First-principles data

| Compound | Symmetry | Case | Functional | Remark | Result | experiment |
|---|---|---|---|---|---|---|
| MgZrAuAg | F-43m | Nb substituting for Zr, 1 in 8 | rMS-RPBEl | - | density of states within about 0.4 eV of the Fermi energy 0.442 states/eV per atom | - |
| Sc₃AsS₂ | P3̄m1 | phosphorus atom occupying an arsenic lattice site (PAs), 1 out of 4 | r2SCAN | - | density of states within about 0.4 eV of the Fermi energy 0.437 states/eV per atom | - |
| Sb₄O₅Br₂ | P2₁/c | neutral antimony vacancy defect (VSb) (3-fold site), periodic cell with 44 atoms | DD-PBE0 | - | theoretical widest DOS gap near the Fermi level EF 1.375 eV; theoretical HOMO-LUMO gap 1.163 eV; M_tot per cell 1 μ_B; maximum spin magnetic moment on a single atom 0.186 μ_B | undoped Sb4O5Br2 (P21/c): band gap = 3.4 eV (powder, UV-vis absorption edge) |
| HfWS₄ | P2₁ | (100)-oriented surface, 11.3 Å thick film | HSE03 | doubtful: the gap is so narrow that the bands may be crossed or inverted | theoretical smallest direct gap 0.215 eV | - |
| ScNbPd₁₄ | P4/mmm | - | r2SCAN | - | density of states within about 0.4 eV of the Fermi energy 0.912 states/eV per atom | - |
| ScTi₃In₃ | P6₃/m | (0001)-oriented surface, 7.0 Å thick film | r2SCAN | - | workfunction 4.26 eV | - |
| Mg₂Cd₂HgTe₅ | Cm | iodine atom occupying a tellurium lattice site (ITe) (next to 2 Hg and 2 Mg), 1 out of 15 | rSCAN | doubtful: it includes the strain energy of another functional's geometry | ΔE_sub 0.57 eV | - |
| MgPd₄In₃ | I4/mmm | - | MS-B86bl | - | density of states within about 0.4 eV of the Fermi energy 0.345 states/eV per atom | - |
| VSn₂Se₆ | R3̄ | - | r²SCAN+D3(BJ) | doubtful: the cells may differ in a second way, such as a distortion that only some of them made, so their differences needn't come from the stated change | density of states within about 0.2 eV of the Fermi energy 0.432 states/eV per atom | - |
| GeSi₃C₃Sn | Amm2 | (010)-oriented surface, 10.3 Å thick film | HISS | doubtful: it includes the strain energy of another functional's geometry | surface formation energy 1.83 J/m² | - |
| BaCaIrGa | R3m | (112̄0)-oriented surface, 8.6 Å thick film | r²SCAN+D3(BJ)-ATM+SOC | - | workfunction 2.74 eV | - |
| La₂Zn₆Ge₃ | P6̄2m | gallium atom occupying a zinc lattice site (GaZn) (7-fold site), 1 out of 18 | PBEsol | - | ΔE_sub 0.30 eV | - |